## LaYCo (Immm), at 4 GPa
HSE06 results
theoretical band gap: 0.0 eV

## rock-salt magnesium selenide (Fm-3m), under 3 GPa pressure
PBEsol results
theoretical band gap: 1.8 eV
experimental value: MgSe (zinc blende, F-43m) at ambient pressure: band gap 4.05 eV (300 K)

## LiNbSe3 (R3c)
r2SCAN0 results
theoretical band gap: 2.0 eV

## Li5PS (P4/mmm), uniaxial strain ∥ [001]: +0.8%
DSH results
theoretical band gap: 2.6 eV

## AlB2N3 (Imm2)
HSE06 results
theoretical band gap: 4.5 eV

## LiPdIn2 (Fm-3m)
LDA results
theoretical band gap: 0.0 eV

## half-Heusler titanium cobalt antimonide (F-43m), uniaxial strain ∥ [110]: -1%
PBEsol results
theoretical band gap: 1.1 eV

## MnGe2I6 (C2/m), constrained to the MgGe2I6 lattice
SCAN+rVV10 results
theoretical band gap: 2.3 eV

## CSe (P213)
HISS results
theoretical band gap: 2.8 eV

## Sr2MnO2Cl2 (I4/mmm), -0.8% uniaxial strain along [001]
HSE06 results
theoretical band gap: 1.4 eV

## In4AlAs3Sb2 (Imm2)
HISS results
theoretical band gap: 0.8 eV

## SrCaSc4O8 (F-43m), +2.25% biaxial strain in the (110) plane
HSE06 results
theoretical band gap: 5.4 eV

## Al2PAs (P-4m2), under 1 GPa pressure
MS1 results
theoretical band gap: 1.7 eV

## TiHfTaGe6 (P2), under 1.5 GPa pressure
HSE06 results
theoretical band gap: 0.0 eV

## Mn3Pt (P6_3/mmc)
PBEsol+DMFT results
theoretical band gap: 0.0 eV
experimental value: Mn3Pt (cubic L1_2, Pm-3m): band gap 0 eV (metallic, no gap)

## NiAuPb2 (P-3m1), -2.4% biaxial strain parallel to (10-10)
r²SCAN results
theoretical band gap: 0.0 eV